Calculated properties

Calculations on a neutral F interstitial in VF3 (Pm-3m) (32-atom cell) with r2SCAN (remark: doubtful) yield a N(E) within ~0.4 eV of EF of 0.708 states/eV per atom.

With r2SCAN+rVV10, we obtain for Bi_Fe in L12 FePd3 (site fraction 1/8) a N(E) within ~0.4 eV of EF of 0.692 states/eV per atom, a spin polarisation near the Fermi level of -41.24 %, a total magnetic moment per cell of 31.54 Bohr magnetons and a max. atomic spin moment ms of 3.614 Bohr magnetons.

Calculations on Hf2N3Y (#12) with BEEF-vdW yield a N(E) within ~0.4 eV of EF of 0.252 states/eV per atom.

With r2SCAN+SOC, we obtain for Al_Ga in ordered IrIn0.5Ga0.5 (#123) (site fraction 1/8) a N(E) within ~0.4 eV of EF of 0.315 states/eV per atom.

Calculations on Va_O⁰ (site 1 of 4) in CuO7P2Pd (#5) (33 atoms per supercell) with PBEsol (remark: not the ground state) yield a N(E) within ~0.4 eV of EF of 0.548 states/eV per atom, a spin polarisation near the Fermi level of -7.47 %, a total magnetic moment per cell of 2.986 Bohr magnetons and a max. atomic spin moment ms of 0.645 Bohr magnetons.

With r2SCAN, we obtain for a neutral S-on-Se antisite in Y8NSe3S3 (R-3m) (30-atom cell) a N(E) within ~0.4 eV of EF of 0.356 states/eV per atom.

With r2SCAN+D3(BJ), we obtain for Cl_S (site 2 of 3) in S3SeSnTa (#156) (site fraction 1/12) a N(E) within ~0.4 eV of EF of 0.410 states/eV per atom.

Calculations on Pb_Sn (4-fold site) in GaLa2Rh4Sn3 (#21) (site fraction 1/9) with optB88-vdW yield a N(E) within ~0.4 eV of EF of 0.713 states/eV per atom.

Calculations on Hf_Ti⁰ in HfS2Se2Ti (#12) (36 atoms per supercell) with rVV10 yield a N(E) within ~0.4 eV of EF of 0.201 states/eV per atom.

Calculations on BaMg6Ag2Au2 (Amm2) with r2SCAN+D4 yield a N(E) within ~0.4 eV of EF of 0.486 states/eV per atom.

Calculations on Va_Fe⁰ in B2FeTa2 (#127) (30 atoms per supercell) with mTASK yield a N(E) within ~0.4 eV of EF of 0.299 states/eV per atom, a spin polarisation near the Fermi level of 5.20 %, a total magnetic moment per cell of 10.99 Bohr magnetons and a max. atomic spin moment ms of 2.596 Bohr magnetons.

With PBEsol, we obtain for Zn substituting for Si in TaSi2 (P3112) (1 in 18) a N(E) within ~0.4 eV of EF of 0.283 states/eV per atom.

With HSE12s, we obtain for Al5Ni2Pt2Ru (#99) a N(E) within ~0.4 eV of EF of 0.267 states/eV per atom.

With r2SCAN+rVV10+SOC, we obtain for CrNb2Sb5Ti8 (#5) a N(E) within ~0.4 eV of EF of 0.797 states/eV per atom.

Calculations on CeGe2Pd2 (#139) with r2SCAN yield a N(E) within ~0.4 eV of EF of 1.140 states/eV per atom, a spin polarisation near the Fermi level of 50.56 % and a max. atomic spin moment ms of 0.890 Bohr magnetons. In experiments on it, the ordered moment is 0.85 μB (for Ce, at 1.8 K, by neutron diffraction, on a polycrystal).

Calculations on Ir13AuRh2 (Pmma) (middle pair) with PBEsol yield a N(E) within ~0.4 eV of EF of 0.963 states/eV per atom.

Calculations on Va_Fe⁰ in CoFeGa (#107) (27 atoms per supercell) with r2SCAN yield a N(E) within ~0.4 eV of EF of 0.577 states/eV per atom, a spin polarisation near the Fermi level of -50.43 %, a total magnetic moment per cell of 36.56 Bohr magnetons and a max. atomic spin moment ms of 2.889 Bohr magnetons.

With r2SCAN+rVV10+SOC, we obtain for As_V in A15 CoV3 (site fraction 1/24) a N(E) within ~0.4 eV of EF of 0.922 states/eV per atom.

With LDA, we obtain for Cd_Mn in full-Heusler Co2GeMn (doped with 25% cadmium) a N(E) within ~0.4 eV of EF of 0.618 states/eV per atom, a spin polarisation near the Fermi level of 23.19 %, a total magnetic moment per cell of 14.93 Bohr magnetons and a max. atomic spin moment ms of 2.749 Bohr magnetons.

Calculations on Co5Fe3Pt (#44) with HSE06 yield a N(E) within ~0.4 eV of EF of 0.376 states/eV per atom, a spin polarisation near the Fermi level of -48.76 % and a max. atomic spin moment ms of 3.223 Bohr magnetons.

Calculations on MnNi7 (#225) with PBEsol yield a N(E) within ~0.4 eV of EF of 1.257 states/eV per atom, a spin polarisation near the Fermi level of -39.68 % and a max. atomic spin moment ms of 3.155 Bohr magnetons.

With AM05, we obtain for In substituting for Pd in TiPdNi4 (F-43m) (1 in 4) a N(E) within ~0.4 eV of EF of 0.964 states/eV per atom.

Calculations on BiO2Y2 (#139) with LDA yield a N(E) within ~0.4 eV of EF of 0.128 states/eV per atom.

Calculations on V11Ru (C2/m) with r2SCAN yield a N(E) within ~0.4 eV of EF of 1.266 states/eV per atom.